Computed values

## PtRh2W3 (space group P4/mmm)
SevenNet-0 (machine-learned potential) results
formation energy: -0.32 eV/atom

## InCd2CuSe4 (space group Cm)
SevenNet-0 (machine-learned potential) results
remark: without LO-TO splitting
highest optical phonon frequency at Γ: 183 1/cm

## Al2Pt2LaSc (space group P-3m1), at 4 GPa
r2SCAN results
average volume per atom: 19.5 Å^3/atom

## TiNbAlC (space group P63mc)
PET-OMAD-S (machine-learned potential) results
shear modulus (VRH average): 107.9 GPa
E_Hill: 260.2 GPa
relative energy E_rel (reference: P-6m2 structure): -3.30 meV atom⁻¹
Poisson's ratio (Voigt–Reuss–Hill average): 0.206
polycrystalline longitudinal elastic wave velocity vl: 7.370 km/s
polycrystalline shear wave velocity: 4.486 km/s

## GaPt3 (space group Fmmm)
PET-OMat-S (machine-learned potential) results
average volume per atom: 15.5 Å^3/atom
observed: GaPt3 (P4/mbm): volume 14.76 Å³/atom (diffraction)

## ordered Ga0.625Al0.375Sb (space group Amm2)
HSE06 results
formation energy: -0.26 eV/atom

## MgSF (space group C2/m)
SevenNet-0 (machine-learned potential) results
remark: without LO-TO splitting
highest optical phonon frequency at Γ: 420 1/cm

## Ga2Ru (space group Fddd), at 3 GPa
r2SCAN results
average volume per atom: 13.8 Å^3/atom

## FeBiB2O6 (space group R-3)
PET-OMat-S (machine-learned potential) results
remark: not the ground state; without LO-TO splitting
highest optical phonon frequency at Γ: 1190 1/cm

## Ga2Na2O2SSe (space group Pm), +1% (001) biaxial strain
PBEsol results
energy difference ΔE with respect to the unstrained lattice: 1.062 meV atom⁻¹
mean biaxial stress (tension positive): 0.883 GPa

## In2Ga5P3Sb4 (space group R3m)
PET-OMat-S (machine-learned potential) results
average volume per atom: 27.6 Å^3/atom

## ordered Mg0.5Cd0.5S0.5Se0.5 (space group P3m1), +2% (0001) biaxial strain
AM05 results
average volume per atom: 26.2 Å^3/atom

## CuAl2-type NiTa2 (space group I4/mcm)
r²SCAN+SOC results
D(E) averaged from about 0.2 eV below to about 0.2 eV above EF: 0.874 states/eV per atom

## Pd2LaBaP2 (space group P-3m1), at 1.5 GPa
r2SCAN results
relative volume change: -1.693 %

## InAl2AsSb2 (space group P3m1)
MACE-MPA-0 (machine-learned potential) results
K0: 49 GPa

## pyrochlore Ta2Ca2O7, uniaxial [111] strain of -4.5%
MS0 results
energy difference ΔE with respect to the unstrained lattice: 24.92 meV atom⁻¹
stress along the uniaxial loading direction (positive for tension): -13.29 GPa

## RuW3NbC5 (space group P3m1)
PET-OMat-S (machine-learned potential) results
shear modulus (VRH average): 203.5 GPa
E_Hill: 508.3 GPa
single-crystal elastic constant C11: 585.5 GPa
single-crystal elastic constant C12: 198.0 GPa
single-crystal elastic constant C13: 170.1 GPa
single-crystal elastic constant C33: 809.4 GPa

## CsNaS (space group P63/mmc)
HSE06 results
computed VBM–CBM gap: 3.14 eV

## ScSbSe3 (space group P21/m)
r2SCAN results
computed direct gap Eg,dir: 1.159 eV

## Sc3Sb2S (space group Immm)
PET-OMAD-S (machine-learned potential) results
remark: without LO-TO splitting
highest optical phonon frequency at Γ: 287 1/cm

## TlAgNa2Br3Cl3 (space group P1)
LDA results
formation energy: -1.18 eV/atom

## W2RuN3 (space group Cm)
mBEEF results
D(E) averaged from about 0.2 eV below to about 0.2 eV above EF: 0.289 states/eV per atom

## Pb2Sn2S3Se (space group Cm)
SevenNet-l3i5 (machine-learned potential) results
wavenumber of the lowest-lying optical phonon at the Brillouin zone centre (negative if imaginary): -28.39 1/cm

## L12 Ir3Nb
optB88-vdW results
remark: without LO-TO splitting
highest optical phonon frequency at Γ: 163 1/cm